Formula, Symmetry, Case, Theory, Remark, Result, measured
Th3Ge2, P4/mbm, -, WC, -, calculated electronic band gap 0.0 eV, -
AuAlCl2Br2, "Cm, #8", -, PBE+D3(BJ), -, heat of formation -0.9 eV per atom, -
B8 aluminum arsenide, -, -, GFN1-xTB (tight binding), doubtful: it relaxed to a cell whose proportions differ from the given one's by over 8%, energy relative to wurtzite -42.37 meV per atom, -
ordered W0.25Mo0.75N, "P63mc, #186", "(0001) biaxial strain, ε = +2%", r²SCAN, -, "near-Fermi-level density of states (DOS, window half-width ≈ 0.4 eV) 0.360 states/eV per atom; half-trace of the in-plane stress tensor (compression negative) 10.72 GPa", -
ordered PbSe0.5Te0.5, "P4/mmm, #123", +0.75% strain applied along the [110] axis, GGA-PBE, -, unit-cell edge length a 4.548 Å; lattice parameter c 6.404 Å; crystal density 7.785 g cm⁻³; nearest-neighbor distance averaged over all atoms 3.202 Å; shortest Se–X distance (X in the first shell) 3.202 Å; longest center-to-vertex distance in the Se coordination polyhedron 3.229 Å, -
In4NPAs2, "P1, #1", P1 atomic arrangement with 58% mixed pairs, r²SCAN, -, crystal density 5.637 g cm⁻³; nearest-neighbor distance averaged over all atoms 2.387 Å; unit-cell edge length a 7.082 Å; lattice parameter b 8.166 Å; lattice parameter c 8.173 Å, -
RbMgLaMoO6, "F-43m, #216", -, GGA-PBE, -, crystal density 5.698 g cm⁻³; nearest-neighbor distance averaged over all atoms 2.124 Å; unit-cell edge length a 8.009 Å; mean Rb-site bond distance (CN = 12) 2.832 Å, -
KLaNbRuO6, F-43m, +3% uniaxial strain along [111], r²SCAN, -, calculated electronic band gap 0.0 eV, -
hcp Ag, P63/mmc, started as hcp, MACE-MPA-0 (machine-learned potential), -, relative energy E_rel (reference: R-3m structure) 0.47 meV per atom, -
aluminum nitride, "Fm-3m, #225", -, GGA-PBEsol, -, static relative permittivity 18, "AlN (wurtzite, P63mc): static permittivity 8.5 (300 K)"
YInSnMoS8, I-4m2, at 3 GPa, GGA-PBEsol, -, unit-cell edge length a 8.518 Å; lattice parameter c 7.807 Å; crystal density 3.957 g cm⁻³; nearest-neighbor distance averaged over all atoms 2.332 Å; shortest Mo–X distance (X in the first shell) 2.154 Å; longest center-to-vertex distance in the Mo coordination polyhedron 2.154 Å, -
hafnium niobium oxide (Hf3NbO8), "Pm-3m, #221", pressurized to 4.5 GPa, SCAN, "doubtful: the average over energy may be far from the value at the Fermi level itself, and can even change the other way", "near-Fermi-level density of states (DOS, window half-width ≈ 0.4 eV) 0.328 states/eV per atom", -
pyrite-type CdS2, "Pa-3, #205", -, WC, -, cell volume per atom 21 Å^3/atom, -
calcium magnesium bismuth fluoride (CaMgBiF), "P4/nmm, #129", -, r²SCAN, -, cell volume per atom 22 Å^3/atom, -
ordered AlAs0.75Sb0.25, "P3m1, #156", -, GW (G0W0 from PBE), -, calculated direct band gap 1.403 eV, -
tungsten carbide, "P63mc, #186", "(0001) biaxial strain, ε = +1.2%", MACE-MPA-0 (machine-learned potential), -, cell volume per atom 12 Å^3/atom, unstrained WC (P-6m2): volume 10.32 Å³/atom (diffraction)
molybdenum chromium nitride (Mo3CrN4), "P2/m, #10", -, SevenNet-0 (machine-learned potential), -, polycrystalline shear modulus in the Voigt-Reuss-Hill approximation 131.8 GPa; Young's modulus (Voigt–Reuss–Hill average) 350.6 GPa, -
VHf2TaO8, P2/m, -, GGA-PBE, -, magnetic moment per atom 0.2 μ_B/atom, -
AgCuIn, I4mm, "+1% uniaxial strain along [001], other dimensions held", GGA-PBEsol, -, "near-Fermi-level density of states (DOS, window half-width ≈ 0.2 eV) 0.255 states/eV per atom; mean Fermi velocity ⟨v_F⟩ 11.74 10⁵ m/s; ΔE vs. the undeformed cell 0.654 meV per atom; tension-positive uniaxial stress 1.334 GPa", -
lead zirconium tin oxide (Pb2ZrSnO6), "Amm2, #38", -, r²SCAN, -, conduction-band effective mass 0.33 mₑ, -
FeAsS, P21/c, +2.25% shear strain between [100] and [010], HSE, "doubtful: the step to a band edge, which was taken from another method's bands, may not hold here", calculated electronic band gap 1.5 eV, unstrained FeAsS (P21/c): band gap 0.78 eV
rock-salt HgTe, Fm-3m, -, GGA-PBEsol, -, N(E_F) 0.558 states/eV per atom; mean Fermi velocity ⟨v_F⟩ 8.860 10⁵ m/s, -
magnesium cadmium zinc sulfide (Mg2CdZn3S6), "P3m1, #156", -, HSE06@PBE, -, calculated direct band gap 2.874 eV, -
cesium lanthanum tin oxide (CsLaSn2O6), "I-42m, #121", -, GGA-PBEsol, doubtful, hole conductivity effective mass (directional harmonic mean) 1.958 mₑ, -